vdW-DF-cx predicts that Li4H3I [Pm-3m] has a θD^el of 396.0 K.
DFT (PBE) gives B1 strontium oxide a mean atomic volume of 17.7 Å3/atom. Measurements on it find a volume of 14.99 Å³/atom (diffraction).
PET-OMAD-S (machine-learned potential) gives B2 RuAl [Pm-3m] (-1% biaxial strain in the (001) plane) a strain energy of 2.314 meV atom⁻¹ and an average in-plane normal stress (+ tensile, − compressive) of -2.890 GPa.
LAK gives MgAuSb [F-43m] a theoretical energy band gap of 0.00 eV.
DFT (PBE) gives B2 nickel monoaluminide a mean atomic volume of 12.1 Å3/atom. Measurements on it find a volume of 11.96 Å³/atom (diffraction).
PW91 gives titanium (Ti) [P6/mmm] (remark: doubtful: it includes the strain energy of another functional's geometry) an E − E_hcp of -5.99 meV atom⁻¹.
PET-OMAD-S (machine-learned potential) predicts that Pt3In [Pm-3m] (on the lattice of Ag3In) has a polycrystalline longitudinal sound velocity of 3.081 km/s, an aggregate shear-wave velocity VS of 1.359 km/s and a θD^el of 175.1 K. In experiments on unstrained Pt3In (Cu3Au type, Pm-3m), the Debye temperature is 272 K (calorimetric, extrapolated to 0 K).
AM05 gives cubic zinc selenide (+2% biaxial strain in the (111) plane, other dimensions held) a strain energy of 7.537 meV atom⁻¹ and an average in-plane normal stress (+ tensile, − compressive) of 2.746 GPa.